Calculated properties

TiNb intermetallic (Pm$\bar{3}$m)
functional: DFT (r2SCAN)
mean atomic volume: 17.4 A^3/atom

ScSb3Se2Te4, sheet, +4.8% uniaxial strain in its plane, at right angles to a shortest lattice vector
functional: hybrid DFT (HSE06)
calculated band gap: 1.15 eV

LuScO$_{2}$Cl$_{2}$ (P4mm)
functional: DFT (LDA)
electron effective mass m*: 1.79 m_0

Heusler MnCo$_{2}$Ge
functional: SCAN
magnetic moment: 1.25 μB/atom
experiment: saturation moment per atom 1.232 μB

stishovite (SiO$_{2}$)
functional: LAK
ΔE relative to P6422: 215.4 meV/atom

BAs (P63/mmc)
functional: DFT (LDA)
lowest zone-center optical phonon frequency (negative if imaginary): 23.00 cm^-1

NiFePBr, 2D form, uniaxially strained in-plane by +0.8%, normal to a shortest lattice vector
functional: DFT (PBEsol)
lowest zone-center optical phonon frequency (negative if imaginary): 89.44 cm^-1

1T-PtSe$_{2}$ (P$\bar{3}$m1)
functional: vdW-DF-cx
DOS near E$_{F}$ (about ±0.2 eV): 0.232 states/eV per atom

Mo$_{6}$Al$_{7}$ intermetallic (R$\bar{3}$m)
functional: EAM (force field)
remark: doubtful: it relaxed to a cell whose proportions differ from the given one's by over 8%
lowest zone-center optical phonon frequency (negative if imaginary): 87.37 cm^-1

GaSbPAs (R3m)
functional: MACE-MPA-0 (machine-learned potential)
single-crystal elastic constant C11: 68.85 GPa
single-crystal elastic constant C12: 20.36 GPa
single-crystal elastic constant C13: -5.54 GPa
single-crystal elastic constant C33: 20.01 GPa
single-crystal elastic constant C44: -15.39 GPa

2H-CuGaO2 (P63/mmc)
functional: DFT (PBEsol)
remark: doubtful
orientationally averaged effective hole mass (harmonic average): 3.416 m_0

MoW$_{3}$S$_{6}$Se$_{2}$ (Cm)
functional: DFT (r2SCAN)
calculated band gap: 0.90 eV